Computed values

Within optB88-vdW//rev-vdW-DF2, NiO (R-3m) (remark: not checked against measurements; open d shells are described poorly without a U) is found to have a formation enthalpy of -0.85 eV atom⁻¹. In the lab, it shows a formation enthalpy of -239.7 kJ/mol (powder, 298 K, experimental value from Kubaschewski's thermochemical tables).

sphalerite-type Al0.67Sc0.33N with Gd occupying 8.33% of the cation sublattice (fully relaxed Al28Sc16Gd4N48 supercell, one special quasi-random structure) was studied in r²SCAN+rVV10, where its effective coordination number around Al equals 4.0, its mean Al bond length equals 1.920 angstrom, its effective coordination number around Sc equals 4.0, its mean Sc bond length equals 2.081 angstrom, its effective coordination number around Gd equals 4.0 and its mean Gd bond length equals 2.235 angstrom.

The reaction CH3* + H* → CH2* + H2(g) (elimination from an adsorbed fragment; the group's H leaves with the other site's H, and its C atom bonds to that site) at two neighbouring atoms of a step's edge (Si-CH3 and Si-H) on stepped (000-1) surface of 4H-SiC (bilayer step height), all other surface sites capped by H (2.62 nm² simulation cell) was studied in r²SCAN+rVV10, where its d(H–H) at the TS (bond formed) equals 0.82 angstrom, its R(C-Si) in the transition-state geometry, new bond equals 2.97 angstrom, its transition-state interatomic distance of the C–H bond broken in the reaction equals 2.18 angstrom, its transition-state interatomic distance of the Si–H bond broken in the reaction equals 2.11 angstrom and its minimum possible magnitude of the imaginary frequency at the saddle point equals 700 cm-1.

Boron incorporated on the magnesium sublattice (B_Mg) in MgO (neutral defect with 1 unpaired electron, boron relaxed off-center) was studied in HSE06 (partly with r²SCAN force constants) + T-matrix and Boltzmann transport (remark: the same calculation in r2SCAN missed its lab check; leaves out scattering by the defect's spin or reorientation), where its k_L (300 K, defect conc. 1e17 cm⁻³) equals 54.8 W/m-K, its κ_L at 300 K with 1 × 10¹⁸ defects/cm³ equals 54.6 W/m-K, its 300 K lattice thermal conductivity at a defect density of 1E19 cm-3 equals 52.6 W/m-K, its phonon thermal conductivity at 300 K and a defect density of 1 × 10²⁰ cm⁻³ equals 40.8 W/m-K and its κ_ph (T = 300 K, n_def = 1 × 10²¹ cm⁻³) equals 21.3 W/m-K.

the neutral complex [CeF4(H2O)4] in water (dodecahedral, S = 0) was studied in B3LYP-D4/C-PCM with no outer waters, where its maximum harmonic vibrational wavenumber equals 3839 cm-1.

Within r²SCAN ΔSCF on r²SCAN+rVV10 geometries, a Hf atom (bonded to 4 Cl, and to 3 Co of the surface) of intact adsorbed HfCl4 on bare Co(0001) surface (coverage = 1.19/nm2) (remark: not checked against measurements; about the mean of a spin-split line; less sure for a transition metal in a compound) is found to have a Hf 4f7/2 binding energy shift relative to Hf bonded to 4 Cl in gas-phase HfCl4, with the work function of the adsorbate-free surface added of -3.63 eV, a Hf 4f7/2 binding-energy shift excluding final-state relaxation, with the pre-adsorption surface work function added (reference: Hf bonded to 4 Cl in gas-phase HfCl4) of -0.58 eV and a screening contribution to the Hf 4f7/2 binding energy shift with respect to Hf bound to 4 Cl in gaseous HfCl4, with the work function of the adsorbate-free surface added of -3.05 eV.

Within optB88-vdW//rev-vdW-DF2, the reaction Mo(PhEt)2* + O* → Mo(cyclo[C(CHCH3)CHCHCHCHCH])(PhEt)* + OH* on Mo(111) (PhEt: ethylbenzene) (remark: this method puts whole depositions too far uphill) is found to have a Δ_rE for separately adsorbed species of -3.00 eV.

Within r²SCAN-D4//ωB97X-D3(BJ), the loss of Cl⁻ from RuFCl2 on gas-phase electron attachment to leave neutral RuFCl (remark: not checked against measurements) is found to have a thermochemical onset at 0 K of -0.77 eV.

HI* + * → H* + I* on Si-terminated NiSi2(111), with * a surface site was studied in optB88-vdW//rev-vdW-DF2 (remark: the same calculation in rev-vdW-DF2 missed its lab check), where its barrier height from the adsorbed reactant to the transition state equals 0.20 eV and its apparent activation barrier, referenced to the gas-phase reactant equals -0.12 eV.

The reaction Si-C + HF → Si-F + H-C of one molecule with one Si-C bond in Si40C44H60 model of a-SiC:H at 42 at% H (attack at Si in 4-fold C coordination, breaking a typical 1.89 Å bond to C, which has 2 H and 2 Si nearest neighbors and bond angles of 105°, 107° and 115° with that bond) was studied in rev-vdW-DF2 on r²SCAN+rVV10 geometries (remark: the same calculation in r2SCAN+rVV10 missed its lab check on reaction energies; the glass is a bond-switching model), where its reaction energy ΔE referenced to the isolated molecule and the bare glass, negative if favorable equals 0.18 eV.

electron-impact ion-pair formation from gas-phase GaH3(AsH3) producing GaH3⁻ and AsH3⁺ was studied in r²SCAN-D4//ωB97X-D3(BJ) (remark: not checked against measurements), where its thermochemical onset at 0 K equals 9.70 eV.

Within optB88-vdW//rev-vdW-DF2, the reaction Rh(acac)(CO)2(g) → Rh(s) + 3/2 C2H2(g) + 4 CO(g) + 2 H2(g) (acac: acetylacetonate) (remark: this method missed its lab check, putting depositions too far uphill) is found to have an electronic energy of reaction of 7.82 eV, a Δ_rG at 200 °C, p_i = 1 bar for every gas of 2.52 eV, a Δ_rG at 300 °C, p_i = 1 bar for every gas of 1.59 eV and a Δ_rG at 400 °C, p_i = 1 bar for every gas of 0.65 eV.

Within ωB97X-V, the exit-channel complex of the gas-phase MoOF4 + Al(CH3)2Cl → MoOClF3 + Al(CH3)2F ligand exchange (calculated as a singlet) is found to have a r_F–Al (extra reactant–reactant bond) of 1.90 angstrom, a Mayer bond order of the extra fluorine–aluminum bond connecting the two reactant fragments of 0.44 and a Hirshfeld group charge Q of the atoms originating from the first reactant of -0.01 e.

Within r²SCAN+rVV10, w-AlN:Lu with Lu at 33.3% of cation sites ((0001)-oriented film at -2% biaxial strain, single Al32Lu16N48 special quasirandom structure) is found to have an effective coordination number around Al of 4.0, a mean Al bond length of 1.903 angstrom, an effective coordination number around Lu of 4.0, a mean Lu bond length of 2.149 angstrom, an effective coordination number around N of 3.6 and a mean N bond length of 1.947 angstrom.

the reaction Ni(cyclo[C(CHCH3)CHCHCHCH])* → Ni* + cyclo[C(CHCH3)CHCHCHCH]* on Al/Ni-terminated NiAl(110) precovered with 2.1 I per nm² (0.94 nm² cell) was studied in optB88-vdW//rev-vdW-DF2 (remark: this method puts whole depositions too far uphill), where its Δ_rE for separately adsorbed species equals 0.75 eV.

Within r²SCAN+rVV10, the reaction Sn (second layer) + Ge (top layer) → Sn (top layer) + Ge (second layer) (direct exchange between the top two layers; the two bonded atoms swap places directly, with no adatom or vacancy to help) on Ge(001)-(2×1)-H surface (2.56 nm² simulation cell) (remark: not checked against measurements) is found to have an energy change of the reaction of 0.04 eV.

Within LDA on r²SCAN+rVV10 geometries, a free-standing (01-11) film of 6 cation layers cut from hexagonal (P-3m1) La2O3 (orientation referred to a 3.9 Å × 3.9 Å × 6.1 Å cell, 2×1 periodic cell, after adsorption of 1 H2O per 55 Å² on each face) (remark: not checked against measurements; sensitive to the arrangement of H) is found to have a magnitude of the vacuum-level offset between the two faces of 0.00 eV.

Within HSE06, aluminum- and titanium-doped Pca2_1 HfO2 with the two dopants on 6.25% and 3.12% of the cation sites respectively and 1.56% of the O sites vacant for charge compensation (unstressed, one Hf29Al2TiO63 special quasi-random structure, single-domain, long axis labelled 1, positive 3 along the polarization relative to the fluorite parent phase) (remark: not checked against measurements) is found to have an elastic stiffness coefficient c11 (Voigt notation) of 274 GPa, an elastic stiffness coefficient c22 (Voigt notation) of 397 GPa, an elastic stiffness coefficient c33 (Voigt notation) of 403 GPa, an elastic stiffness coefficient c23 (Voigt notation) of 131 GPa, an elastic stiffness coefficient c13 (Voigt notation) of 77 GPa and an elastic stiffness coefficient c12 (Voigt notation) of 113 GPa.

gaseous CoH(SiHCl2)(CO)2(NO) was studied in ωB97X-D3(BJ) (remark: spin-contaminated), where its total dipole moment equals 2.42 D.

Within RPBE, magnesium at the coincidence-lattice interface between the (001) faces of Mo and TiN (one impurity atom per 0.79 nm², near-coincidence match of 8:9 surface cells, in-plane rotation 45°, misfit accommodated by straining TiN -0.7% and -0.7%) (remark: the same calculation in r2SCAN missed its lab check; an idealized interface, with no sites tried inside the TiN) is found to have a Rice-Wang strengthening energy per solute atom (positive = strengthening, negative = embrittling), solute remaining on the TiN surface of 1.09 eV.

Within r²SCAN+rVV10, the reaction N-H* + Ru(EtCp)2 → N-Ru(EtCp)* + EtCpH (Ru(EtCp)2 = bis(ethylcyclopentadienyl)ruthenium) at a full inhibitor layer of HCOOH (bound by HCOOH + NH2* → CHO2* + NH3; 4.3 per nm²), less one molecule per cell, on amorphous Si3N4 film surface with NH2 and NH site densities of 4.3 and 4.3 nm⁻², respectively (1.16 nm² periodic slab model) (remark: not checked against measurements; its edge-sharing tetrahedra may be unusually reactive; one patch of a glass that a learned potential made; the slab has a lower form) is found to have a reaction energy before product desorption, relative to the separated reactants of 0.85 eV.

SiCl3N(CH3)2* on Si-terminated PtSi(011) (setting with b < a < c) was studied in detailed balance with unit sticking on optB88-vdW//rev-vdW-DF2 (remark: the same calculation in rev-vdW-DF2 missed its lab check on binding energies), where its lg(k_des/s⁻¹) at T = 200 °C equals 9.0, its lg(k_des/s⁻¹) at T = 300 °C equals 10.7 and its lg(k_des/s⁻¹) at T = 400 °C equals 11.8.

Within RPBE//rev-vdW-DF2, aluminum–ligand bond scission Al(N(CH3)2)F2* → AlF2* + N(CH3)2* on Al/Ir-terminated IrAl(110) is found to have a barrier height from the adsorbed reactant to the transition state of 1.02 eV and an apparent activation barrier, referenced to the gas-phase reactant of -0.45 eV.

Within HSE06 on r²SCAN geometries, an O atom (bonded to 2 In, 1 Ga and 1 Zn; 3.75 Å from the defect) at interstitial H (charge +1; as a hydroxyl; nearest metals Zn at 2.5 Å, In at 2.6 Å, Ga at 2.6 Å, In at 3.3 Å and Ga at 3.4 Å) in amorphous 4:2:3 indium-gallium-zinc oxide (remark: such values missed their lab check; a learned potential made the glass; includes a lasting rearrangement of the glass) is found to have a NQCC C_Q for ¹⁷O of -2.17 MHz.

Within ωB97M-V//ωB97X-D3(BJ), gaseous CoOF2 (name: difluorooxocobalt) is found to have a change in anion energy upon geometry optimization from the neutral structure of -0.98 eV.

Within HSE06 at r²SCAN's lattice, the nitrogen self-interstitial (N_i) in GaN (charge +2, C1 but nearly Cs symmetry, local vibrational mode: the highest of 3, mainly a stretch of N-N) is found to have a harmonic vibrational frequency of 1930 cm-1.

H atom transfer from adsorbed CH3C(CH3)N to the Si-terminated Mo3Si(110) surface, leaving CH3C(CH2)N* was studied in harmonic transition-state theory on optB88-vdW//rev-vdW-DF2 (remark: the same calculation in rev-vdW-DF2 missed its lab check on barriers), where its log10 k_f(200 °C) in s⁻¹ equals 2.4, its log10 k_f(300 °C) in s⁻¹ equals 4.1, its log10 k_f(400 °C) in s⁻¹ equals 5.3 and its lg(k_rev/s⁻¹) at 300 °C, site-normalised, unit coverages equals 7.7.

Within RPBE//r²SCAN+rVV10, the reaction Cu* + 2 Hacac(g) → Cu vacancy holding 2 H + Cu(acac)2(g) at a top Cu atom (originally bonded to 3 O) on clean CuO(111) slab (in-plane supercell area: 1.39 nm2) (remark: r2SCAN+rVV10 missed its lab check on which materials etch; another spin state is close in energy; its electronic state is in doubt; r2SCAN+rVV10 distorts this crystal's cell) is found to have an overall reaction energy, normalized per atom removed of -0.49 eV.

an isolated pair of neutral As and Ru atoms (lowest electronic state found) was studied in scalar-relativistic r²SCAN, where its highest occupied one-electron energy level at an internuclear separation of 1.3 Å equals -3.95 eV, its highest occupied one-electron energy level at an internuclear separation of 1.4 Å equals -4.14 eV, its highest occupied one-electron energy level at an internuclear separation of 1.5 Å equals -4.10 eV, its highest occupied one-electron energy level at an internuclear separation of 1.6 Å equals -3.94 eV, its highest occupied one-electron energy level at an internuclear separation of 1.8 Å equals -4.40 eV and its highest occupied one-electron energy level at an internuclear separation of 2 Å equals -4.29 eV.

the abstraction reaction ScCl3 + H → ScCl2 + HCl in the gas phase was studied in PW6B95-D3(BJ)//ωB97X-D3(BJ) (remark: the same calculation in ωB97M-V missed its lab check on transition metals' reaction enthalpies), where its reaction enthalpy ΔH_r (298 K) equals 67.6 kJ/mol.

Within r2SCAN, an In atom (with a share of the trapped electrons; neighbours O at 2.13, 2.14 and 2.29 Å; nearest metal In at 2.92 Å; 2.65 Å from the defect) at interstitial H (charge -1; as a hydroxyl; nearest metals Zn at 2.4 Å, Ga at 2.6 Å, In at 2.6 Å, In at 2.7 Å and Ga at 2.9 Å) in amorphous InGaZnO4 of low density (5.24 g/cm³) (remark: such values missed their lab check, which had only other elements; a learned potential made the glass; metals trap two of the electrons, and in HSE06 such forms are almost never as stable as charge +1) is found to have a quadrupole coupling constant C_Q of ¹¹⁵In of 479 MHz and an asymmetry parameter η of the electric field gradient tensor of 0.43.

the gas-phase dissociation ZrF4(NCMe)⁺ (rearranged) → ZrF4 + MeCN⁺ (NCMe: acetonitrile) was studied in ωB97M-V//ωB97X-D3(BJ) (remark: not checked against measurements), where its dissociation energy D_0 equals 1.60 eV.